DFT results

| Crystal | Symmetry | Case | measured | Method | Remark | Result |
|---|---|---|---|---|---|---|
| TiNbC | P-3m1 | superlattice with 4/4 periodicity | - | MS-B86bl | doubtful: it includes the strain energy of another functional's geometry | formation energy per atom -0.59 eV/atom |
| TaCo2Al | Fm-3m | - | a = 5.927 Å (L2_1 (Heusler)) | DFT-r2SCAN | - | lattice parameter along the a axis 5.921 Å; density 10.42 g/cc; nearest-neighbor distance averaged over all atoms 2.564 Å; average bond length from Co to its 8 closest atoms 2.564 Å |
| TaMoV2C2 | Pm | - | - | PET-OMat-S (machine-learned potential) | - | K_0 249 GPa |
| chalcopyrite AgInS2 | - | - | volume = 24.16 Å³/atom (diffraction) | PET-MAD-S 1.6 (machine-learned potential) | - | volume per atom 24.6 Å^3/atom |
| LiIr2Sn2 | Pmmn | - | - | DFT-r2SCAN | - | DOS near E_F (about ±0.4 eV) 0.381 states/eV per atom |
| HfTiInGa | P4mm | - | - | DFT (LDA) | - | DOS near E_F (about ±0.4 eV) 0.740 states/eV per atom |
| Ni2CuAuSn8 | P4/mmm | superlattice with 1/1 periodicity | - | LDA (VWN) | - | calculated bandgap 0.00 eV |
| Li2Cd2Ag | P4/m | 1 + 1 superlattice | - | MS-PBEl | - | calculated bandgap 0.00 eV |
| MoRuCo | P63/mmc | - | - | MACE-MPA-0 (machine-learned potential) | - | volume per atom 13.3 Å^3/atom |
| SnGeSi2C2 | Pmm2 | superlattice with 2/2 periodicity | - | DFT-r2SCAN | - | average bond length from Sn to its 4 closest atoms 2.355 Å |
| ScNi | Pm-3m | - | a = 3.171 Å (polycrystal, X-ray diffraction) | DFT-PBEsol | - | density 5.649 g/cc; nearest-neighbor distance averaged over all atoms 2.705 Å; lattice parameter along the a axis 3.123 Å; average bond length from Ni to its 8 closest atoms 2.705 Å |
| MoNi3 | P63/mmc | - | - | DFT-HSE06 | - | DOS near E_F (about ±0.4 eV) 0.659 states/eV per atom |
| cubic SrTiO3 | - | - | refractive index = 2.49 | DD-r²SCANH | - | photon energy at which the absorption coefficient reaches 10 μm⁻¹ 4.275 eV; optical reflectance for 589 nm light 15.02 %; optical constant n at 589 nm 2.265; extinction coefficient k at 589 nm 0.000; optical constant n at 193 nm 2.007; extinction coefficient k at 193 nm 1.555 |
| PbZnSeTe | - | ultrathin sheet, 180°-twisted bilayer, Se-on-Te stacking | - | rVV10 | doubtful | electron affinity (EA) 4.55 eV |
| Zr2WAu | P4/mmm | - | - | vdW-DF3-opt1 | doubtful: it includes the strain energy of another functional's geometry | formation energy per atom -0.29 eV/atom |
| TiVB2 | P21/m | superlattice with 4/4 periodicity | - | SCAN+rVV10 | - | DOS near E_F (about ±0.4 eV) 0.431 states/eV per atom |